beta-germanium nitride (P63/m)
functional: RPBE
theoretical widest gap near the Fermi level: 2.115 eV
theoretical gap between filled and empty levels: 2.115 eV

Pb2HfSnO6 (Amm2)
functional: B3LYP
theoretical widest gap near the Fermi level: 3.965 eV
theoretical gap between filled and empty levels: 3.965 eV

Tl6SeI5 (Cm), closely spaced dopants
functional: DFT-r2SCAN
theoretical widest gap near the Fermi level: 1.432 eV
theoretical gap between filled and empty levels: 1.432 eV

HfZrTiGeO8 (I-4)
functional: DFT-r2SCAN
theoretical widest gap near the Fermi level: 3.665 eV
theoretical gap between filled and empty levels: 3.665 eV

GaAl5N6 (R3), carbon on the nitrogen site (site 4 of 4), 16.7% C substitution
functional: optB88-vdW
theoretical widest gap near the Fermi level: 2.704 eV
theoretical gap between filled and empty levels: 0.000 eV

marcasite-type ruthenium diarsenide
functional: DFT-PBE
theoretical widest gap near the Fermi level: 0.505 eV
theoretical gap between filled and empty levels: 0.505 eV
measured: optical gap = 0.8 eV (300 K, direct, approximate)

β-indium monoselenide (P63/mmc)
functional: PBE+D3(BJ)
theoretical widest gap near the Fermi level: 0.367 eV
theoretical gap between filled and empty levels: 0.367 eV
measured: band gap = 1.34 eV (single crystal, 17 K, optical absorption edge)

CuAu-ordered Ga2PAs (P-4m2)
functional: DFT-PBEsol
theoretical widest gap near the Fermi level: 1.199 eV
theoretical gap between filled and empty levels: 1.199 eV
measured: Ga2PAs (alloy, F-43m): band gap = 2.0 eV (300 K)

willemite-II Si3N4 (I-43d)
functional: PBE+D3(BJ)
theoretical widest gap near the Fermi level: 4.106 eV
theoretical gap between filled and empty levels: 4.106 eV
measured: Si3N4 (amorphous): band gap = 5.0 eV (approximate value)

Li2KAgF4 (I-4), mercury on the potassium site, 1 out of 4
functional: WC
theoretical widest gap near the Fermi level: 2.462 eV
theoretical gap between filled and empty levels: 0.000 eV

AgInPCl (Cm), Mg substituting for In, under +4.5% of biaxial strain in the (10-10) plane (on the ordered crystal's own axes), 25% Mg
functional: DFT-PBE
theoretical widest gap near the Fermi level: 0.648 eV
theoretical gap between filled and empty levels: 0.000 eV

rhombohedral BiFeO3 (R3c), neutral Fe-on-Bi antisite, 30-atom cell
functional: PBE+U
theoretical widest gap near the Fermi level: 1.531 eV
theoretical gap between filled and empty levels: 1.531 eV

Ga3Al3P4Sb2 (Pmm2)
functional: DFT-PBEsol
theoretical widest gap near the Fermi level: 0.675 eV
theoretical gap between filled and empty levels: 0.675 eV

Mg2CdZn3Te6 (P3m1), neutral magnesium vacancy (site 1 of 2), 36 atoms/cell
functional: DFT-PBEsol
remark: doubtful
theoretical widest gap near the Fermi level: 0.856 eV

ScPb2TaO6 (Amm2), neutral lead vacancy, 30 atoms/cell
functional: DFT-PBEsol
theoretical widest gap near the Fermi level: 1.911 eV
theoretical gap between filled and empty levels: 0.668 eV

CdInGaSe4 (I-4), tin on the gallium site, 1 out of 5
functional: r2SCANh
theoretical widest gap near the Fermi level: 1.166 eV
theoretical gap between filled and empty levels: 0.136 eV
largest spin moment on one atom: 0.097 μB

Ge3Si3N8 (Pm), Al substituting for Si (site 2 of 3), 1 in 6
functional: DFT-PBE
theoretical widest gap near the Fermi level: 3.308 eV
theoretical gap between filled and empty levels: 0.000 eV

HfSnS4 (P-3m1), selenium on the sulfur site (next to 3 Hf), 1 out of 16
functional: PBE0
theoretical widest gap near the Fermi level: 2.334 eV
theoretical gap between filled and empty levels: 2.334 eV

Al6P5N (P31m)
functional: DFT-HSE06
theoretical widest gap near the Fermi level: 2.415 eV
theoretical gap between filled and empty levels: 2.415 eV

CsCl (Cmmm), S substituting for Cl, under -3% of biaxial strain in the (110) plane, 12.5% S
functional: DFT (LDA)
theoretical widest gap near the Fermi level: 3.668 eV
theoretical gap between filled and empty levels: 0.000 eV
measured: undoped CsCl (Pm-3m): band gap = 8.3 eV

Al5P3Sb2 (I-4m2)
functional: HSEsol
theoretical widest gap near the Fermi level: 1.536 eV
theoretical gap between filled and empty levels: 1.536 eV

Zn2SeTe (P-4m2), neutral Se-on-Te antisite, 32-atom cell
functional: DFT-PBE
theoretical widest gap near the Fermi level: 0.974 eV
theoretical gap between filled and empty levels: 0.974 eV
measured: undoped ZnSe0.5Te0.5 (alloy, F-43m): band gap = 2.3 eV

scheelite-type lutetium orthovanadate, neutral interstitial hydrogen atom, 24 atoms/cell
functional: DFT-PBE
theoretical widest gap near the Fermi level: 2.318 eV
theoretical gap between filled and empty levels: 0.079 eV
measured: undoped LuVO4 (I41/amd): band gap = 3.87 eV (luminescence excitation spectra)

Zn3TeO6 (zinc orthotellurate) (R3)
functional: RPBE
theoretical widest gap near the Fermi level: 1.456 eV
theoretical gap between filled and empty levels: 1.456 eV